Q: What does B3LYP give for Sn₄SiGe₃N₈ (P1)?
A: The calculated E_g is 2.49 eV.

Task: estimate the HSE06@PBE result for GaTlSeTe (Fmmm).
Answer: calculated E_g (direct) 0.852 eV

Q: What does r²SCAN give for Si₂GeSn (P4̄m2) ((110)-plane biaxial strain: +0.5%)?
A: The minimum optical phonon frequency ω_min at the Γ point (imaginary modes negative) is 86.80 cm⁻¹.

Task: estimate the r²SCAN result for a two-dimensional crystal of vanadium disulfide (VS₂) (both in-plane lattice constants changed by +1%).
Answer: electron affinity (EA) 5.79 eV

Q: What does HSE06 give for strontium orthovanadate (Sr₃V₂O₈) (R3̄m) (uniaxially strained by +2.4% along [0001], zero transverse strain)?
A: The calculated E_g (direct) is 5.384 eV.
Experimentally, unstrained Sr3V2O8 (R-3m) has a band gap of 3.45 eV (powder, 295 K, UV-visible diffuse reflectance).

Q: What does MACE-MPA-0 (machine-learned potential) give for WSO₆ (P4/mmm)?
A: The volume is 12.2 Å³/atom.

Q: What does r²SCAN give for BiTaI (P3m1)?
A: The density of electronic states g(E) within roughly 0.2 eV on either side of the Fermi level is 0.681 states/eV per atom and the mean Fermi velocity ⟨v_F⟩ is 4.184 10⁵ m/s.

Q: What does PBEsol give for RuPtNi2Ge4 (Pm) (+2.4% biaxial strain in the (001) plane)?
A: The lattice parameter a is 5.498 Å, the b-axis length is 3.631 Å, the lattice parameter c is 5.898 Å, the crystallographic density D_x is 9.930 g/cc, the mean nearest-neighbour (NN) spacing is 2.416 Å and the minimum first-shell coordination distance d_min of Ni is 2.410 Å.

Task: estimate the PBEsol result for Ca2SiO4 (P21/c).
Answer: volume 13.4 Å³/atom
Experimentally, Ca2SiO4 (P21/c) has a volume of 12.36 Å³/atom (diffraction).

Q: What does HSE06@PBE give for a two-dimensional crystal of SnBa₂GeTe₄?
A: The calculated E_g is 0.66 eV.

Q: What does TPSS give for D023 HfAl3 (I4/mmm)?
A: The density of electronic states g(E) within roughly 0.2 eV on either side of the Fermi level is 0.293 states/eV per atom.

Q: What does PET-OMat-S (machine-learned potential) give for WC-type niobium nitride (pressure: 8 GPa) (remark: without LO-TO splitting)?
A: The highest-frequency Γ mode without LO–TO splitting is 560 cm⁻¹.

Q: What does GLLB-SC give for Cd2SSe (Cm) (+3% shear strain between [100] and [010])?
A: The effective mass of electrons is 0.13 mₑ.

Task: estimate the WC result for MoW (Ama2) (+2.4% uniaxial deformation along [010]).
Answer: density of electronic states g(E) within roughly 0.2 eV on either side of the Fermi level 0.445 states/eV per atom

Q: What does PBEsol give for a sheet of Sn2GeTe4Se2?
A: The ΔE_f is -0.07 eV/atom.

Task: estimate the PBE result for MoW₂O₉ (Cmmm) (uniaxially strained by +3% along [001], zero transverse strain) (remark: doubtful: the gap is so narrow that the bands may be inverted).
Answer: hole eff. mass (directional harmonic avg.) 1.838 mₑ

Q: What does RPBE give for indium arsenide (InAs) ((001)-plane biaxial strain: -4.5%)?
A: The volume is 29.2 Å³/atom.
Experimentally, unstrained InAs (F-43m) has a volume of 27.79 Å³/atom (diffraction).

Task: estimate the r²SCAN result for Cs3Bi (Fm-3m).
Answer: crystallographic density D_x 4.899 g/cc, mean nearest-neighbour (NN) spacing 4.059 Å, lattice parameter a 9.375 Å and mean distance d_avg of the 8 nearest atoms from the Cs site 4.059 Å
Experiment gives it a density of 4.92 g/cm³ (β) and a = 9.31 Å (powder, X-ray diffraction).

Q: What does PBE give for La₂MgP₂Te (P6̄m2) (remark: doubtful)?
A: The static ε_r is 20.2.

Q: What does rigid-ion Morse (force field) give for SnSiO₄ (Cmmm) (strained +6.75% in shear between [100] and [010])?
A: The ΔE vs. the undeformed cell is 15.17 meV/atom and the tangential stress is 7.135 GPa.

Task: estimate the HSE03 result for Pb2SSe (R-3m).
Answer: calculated E_g (direct) 0.543 eV
Measurements on PbS0.5Se0.5 (alloy, Fm-3m) find a band gap of 0.33 eV (300 K).

Q: What does PET-OMAD-S (machine-learned potential) give for AlTc₂ (I4/mmm) (-0.75% uniaxial deformation along [001]) (remark: without LO-TO splitting)?
A: The highest-frequency Γ mode without LO–TO splitting is 355 cm⁻¹.

Task: estimate the EAM (force field) result for AgCuAl (P3m1).
Answer: bulk modulus B_0 120 GPa

Task: estimate the SevenNet-l3i5+D3(BJ) (machine-learned potential) result for NaZnBO3 (C2/c) (remark: without LO-TO splitting).
Answer: highest-frequency Γ mode without LO–TO splitting 1215 cm⁻¹

Task: estimate the PBEsol result for Al₅WTi₂ (Pmm2).
Answer: crystallographic density D_x 5.592 g/cc, mean nearest-neighbour (NN) spacing 2.701 Å, lattice parameter a 3.833 Å, b-axis length 4.049 Å, lattice parameter c 7.929 Å and mean distance d_avg of the 12 nearest atoms from the W site 2.773 Å

Q: What does PBE give for GeSiO₄ (P6₃) ((0001)-plane biaxial strain: -0.5%)?
A: The effective mass of electrons is 0.55 mₑ.

Q: What does PBEsol give for Sr2HfTiO6 (I4/m) (remark: doubtful)?
A: The effective mass of electrons is 0.76 mₑ.

Task: estimate the PBE result for NiO (P42/mmc) (-1% uniaxial strain along [100]) (remark: without LO-TO splitting).
Answer: highest-frequency Γ mode without LO–TO splitting 642 cm⁻¹
In experiments on unstrained NiO (R-3m), the highest zone-centre phonon is 398.6 cm⁻¹ (295 K, infrared reflectivity).

Q: What does PBEsol give for Pb₅Se₃Te₂ (C2/m) ((001)-plane biaxial strain: -1%)?
A: The volume is 29.9 Å³/atom.

Q: What does rSCAN give for Sn₂NS (P4/mmm) (remark: doubtful)?
A: The mean Fermi velocity ⟨v_F⟩ is 5.175 10⁵ m/s.

Q: What does PET-OMAD-S (machine-learned potential) give for MgHgTe10 (C2/m)?
A: The volume is 31.2 Å³/atom.

Task: estimate the PBE result for CaCN2 (R-3m).
Answer: hole eff. mass (directional harmonic avg.) 0.888 mₑ